crystal; symmetry; system; method; remark; result; experimental value
Ti2CSi; Imm2; -; GGA-PBEsol; doubtful: the cells may differ in a second way, such as a distortion that only some of them made, so their differences needn't come from the stated change; "density of states N(E) averaged over approximately EF ± 0.2 eV 0.888 states/eV per atom; mean magnitude of the group velocity on the Fermi surface 2.082 10⁵ m/s; unscreened plasma energy averaged over polarisation directions 3.402 eV; ρ0λ averaged over transport directions 10.90 10⁻¹⁶ Ω m²"; -
La3Ga2; I4/mmm; (001) plane strained biaxially by +3%, remaining dimensions unchanged; r²SCAN+SOC; -; "density of states N(E) averaged over approximately EF ± 0.2 eV 1.235 states/eV per atom; energy relative to the unstrained structure 13.82 meV per atom; average in-plane stress (σxx + σyy)/2 (tensile > 0) 2.376 GPa"; -
HfTi2Zn; P4/mmm; -; GAM; -; minimum optical phonon frequency ω_min at the Γ point (imaginary modes negative) 123.3 1/cm; -
4Hb-tantalum disulfide; -; (11-20)-plane biaxial strain: -2.25%; HSE03; -; computed band gap 0.00 eV; -
In3AlN3P; P3m1; -; LAK; doubtful: it includes the strain energy of another functional's geometry; formation energy per atom -0.36 eV per atom; -
ScPdNi4; F-43m; -; DFT-LDA; -; volume per atom 12.0 Å³/atom; -
orthorhombic antimony selenide; Pnma; (100) plane strained biaxially by -3%, remaining dimensions unchanged; optB88-vdW; -; computed band gap 0.71 eV; unstrained Sb2Se3 (orthorhombic, Pnma): band gap = 1.2 eV
Be2CdS2Se; Cmc21; -; SCAN0; -; computed band gap 4.59 eV; -
B2 MgY; Pm-3m; -; GGA-PBEsol; -; "lattice constant a 3.758 Å; mass per unit volume 3.542 g/cm^3; mean NN distance 3.255 Å"; a = 3.81 Å (diffraction)
VRuGe; P-6m2; -; HSE; -; "elastic stiffness constant C13 69.11 GPa; elastic stiffness constant C33 452.3 GPa; elastic stiffness constant C44 43.44 GPa; polycrystalline Poisson's ratio ν (Hill average) 0.360; polycrystalline longitudinal elastic wave velocity vl 6.046 km s⁻¹; polycrystalline shear wave velocity 2.829 km s⁻¹"; -
CsKZrF6; P312; (10-10) plane strained biaxially by -4.5%, remaining dimensions unchanged; DFT-LDA; -; "energy relative to the unstrained structure 13.15 meV per atom; average in-plane stress (σxx + σyy)/2 (tensile > 0) -2.376 GPa"; -
GaNbO4; I-4m2; on the lattice of AlNbO4; LDA (VWN); -; computed smallest valence-to-conduction band gap at the same k-point 2.245 eV; -
Al4BP5; R3m; -; r²SCAN; -; volume per atom 18.9 Å³/atom; -
LuScTi4Co6; I4/mmm; at p = 2.5 GPa; rVV10; -; computed band gap 0.00 eV; -
Cd2Al2Se3Te2; P-3m1; on the lattice of Mg2Al2Se3Te2; HSE06+D3; -; computed smallest valence-to-conduction band gap at the same k-point 1.815 eV; -
SrCaS2; R-3m; -; GLLB-SC; -; hole effective mass mh* harmonically averaged over directions 0.642 m0; -
Pd3Zn; Pm-3m; -; r²SCAN; -; mean magnitude of the group velocity on the Fermi surface 3.717 10⁵ m/s; -
Sn2PbSi; C2; -; DFT-LDA; without LO-TO splitting; highest phonon wavenumber at q = 0 (without LO–TO splitting) 411 1/cm; -
In3AlNP3; Cm; +1.8% shear strain between [001] and [010]; r²SCAN; -; minimum optical phonon frequency ω_min at the Γ point (imaginary modes negative) 59.21 1/cm; -
MgLaPt2P2; P-3m1; constrained to the MgLaNi2P2 lattice; vdW-DF-C09; -; density of states N(E) averaged over approximately EF ± 0.2 eV 0.381 states/eV per atom; -
CdZn5Se2Te4; P3m1; -; GGA-PBEsol; doubtful; "average high-frequency dielectric constant 8.481; Tr(κL)/3 at 300 K 6.633 W/mK; κL perpendicular to c at 300 K 7.271 W/mK; c-axis lattice thermal conductivity at 300 K 5.357 W/mK; average κL at 300 K (isotopically pure) 6.817 W/mK; zero-frequency electronic refractive index (directional average) 2.912"; -
Cs3NbSe3Te; R3m; -; r²SCAN+D3(BJ); -; static dielectric constant ε0 7.7; -
Ir2InCd; P4/mmm; -; MS2; -; "density of states N(E) averaged over approximately EF ± 0.2 eV 0.282 states/eV per atom; mean magnitude of the group velocity on the Fermi surface 8.191 10⁵ m/s"; -
SrInAs; P3m1; -; r²SCAN; -; hole effective mass mh* harmonically averaged over directions 0.265 m0; -
RuPdSi2; Fm-3m; -; SCAN+rVV10; -; computed band gap 0.00 eV; -
LaSH; P-6m2; -; SCAN; -; electron effective mass m* 0.41 m0; -
Mg2Pt; I4/mcm; -; r²SCAN; -; volume per atom 18.8 Å³/atom; -
SiH3I; Pmn21; at 3 GPa; DD-r²SCANH; -; computed band gap 4.70 eV; -
Ge3Ga3Sb3SeS2; P31m; ε_[11-20] = -1%, uniaxial; r²SCAN+D3(BJ); -; "c-axis lattice parameter 8.004 Å; mass per unit volume 4.939 g/cm^3; mean NN distance 2.458 Å; shortest Sb–X distance (X in the first shell) 2.585 Å; longest Sb–X distance (X = first-shell neighbor) 2.594 Å; average transverse strain 0.328 %"; -
PtAgCu; I4mm; constrained to the AuAgCu lattice; HSE; -; computed band gap 0.00 eV; -
beryllium selenide (BeSe); P42/mnm; uniaxial strain ∥ [001]: +2%, transverse dimensions constant; TASK; -; computed smallest valence-to-conduction band gap at the same k-point 4.564 eV; unstrained BeSe (zincblende, F-43m): smallest direct gap = 5.5 eV (direct gap at zone centre)
Ti3Au; P4/mmm; -; WC; doubtful: it includes the strain energy of another functional's geometry; formation energy per atom -0.25 eV per atom; -